Computed values

When monoclinic Mg<sub>4</sub>ZnCdS<sub>6</sub> (C2/m) is calculated with DFT-HSE06, the calculated E<sub>g</sub> is 2.63 eV.

We ran DFT-r2SCAN on tetragonal PdNiSn<sub>4</sub> (P4/mmm) and found that its density of states within about 0.4 eV of the Fermi energy is 0.374 states/eV per atom.

We ran DFT-HSE06 on monoclinic Hf<sub>2</sub>ZrTi<sub>3</sub>N<sub>6</sub> (C2/m) (under 12 GPa pressure) and found that its cell volume per atom is 10.1 Å³/atom.

When orthorhombic YSc<sub>2</sub>GaN<sub>4</sub> (Pmmm) is calculated with PET-OMAD-S (machine-learned potential), the Hill shear modulus is 116.1 GPa, the Young's modulus (Voigt–Reuss–Hill average) is 289.6 GPa, the isotropic Poisson ratio (VRH) is 0.247, the v<sub>L</sub> (polycrystal) is 7.947 km s⁻¹, the polycrystalline transverse sound velocity is 4.608 km s⁻¹ and the elastic Debye temperature θ<sub>D</sub> is 673.4 K.

When K2HOCl (P21/m) is calculated with DFT-r2SCAN, the cell volume per atom is 21.0 Å³/atom.

When HP3-SiS<sub>2</sub> ((001) biaxial strain, ε<sub>∥</sub> = +1.6%, ε<sub>⊥</sub> = 0) is calculated with DFT-PBEsol (remark: without LO-TO splitting), the highest phonon wavenumber at q = 0 (without LO–TO splitting) is 535 cm⁻¹. Experiment gives unstrained SiS2 (bulk chain structure of edge-sharing tetrahedra, Ibam) a highest zone-centre phonon of 630 cm⁻¹ (Raman).

We ran DFT-r2SCAN on LiHgSeI (R3m) and found that its ΔE<sub>f</sub> is -0.85 eV per atom.

We ran HSE06+D3(BJ) on hexagonal Sb<sub>2</sub>Te (P-3m1) ((10-10)-plane biaxial strain: -0.75%) and found that its density of states within about 0.2 eV of the Fermi energy is 0.076 states/eV per atom, its energy relative to the unstrained structure is 0.782 meV/atom and its mean in-plane stress σ<sub>∥</sub> (positive = tensile) is -0.563 GPa.